Simulation summary

We ran DFT-HSE06 on the (100) surface of Rb2AgBiCl6 (space group I4/m) (11.0 Å film) and found that its ionization potential (IP) is 6.62 eV.

When the (101) surface of Hf4TiZn5 (space group P4/mmm) (6.3 Å film) is calculated with DFT-r2SCAN, the work function φ is 4.19 eV.

We ran vdW-DF on AlCuCo<sub>3</sub> (space group P2/m, no. 10) and found that its N(E) within ~0.4 eV of E<sub>F</sub> is 1.082 states/eV per atom, its degree of spin polarisation around E<sub>F</sub> is -49.09 % and its maximum site-projected spin moment is 1.540 μB.

We ran DFT-r2SCAN on a C-for-P substitution in CoTa<sub>4</sub>P (space group I422, no. 97) (1/4 substitution) and found that its N(E) within ~0.4 eV of E<sub>F</sub> is 0.630 states/eV per atom.

When the neutral Ti vacancy in HgTi<sub>2</sub>Br<sub>4</sub> (space group C2/m, no. 12) (supercell size: 28 atoms, reference: pure elements) is calculated with AM05 (remark: doubtful: it includes the strain energy of another functional's geometry), the E<sub>f</sub> is 1.64 eV.

When Sb2Se2S (space group C2/m) is calculated with r2SCAN+D3(BJ) (remark: doubtful: the gap is so narrow that the bands may be crossed or inverted), the computed band gap is 0.12 eV. Measurements on Sb2Se2S (alloy, Pnma) find a band gap of 1.25 eV (nanostructure, optical absorption).

We ran DFT-r2SCAN on an Ag-for-Mn substitution in Al<sub>12</sub>Mn (space group Im-3, no. 204) (1/4 substitution) and found that its N(E) within ~0.4 eV of E<sub>F</sub> is 0.309 states/eV per atom.

When TiYMg<sub>6</sub> (space group P4/mmm, no. 123) is calculated with MS-B86bl, the N(E) within ~0.4 eV of E<sub>F</sub> is 0.643 states/eV per atom, the degree of spin polarisation around E<sub>F</sub> is 0.49 % and the maximum site-projected spin moment is 1.421 μB.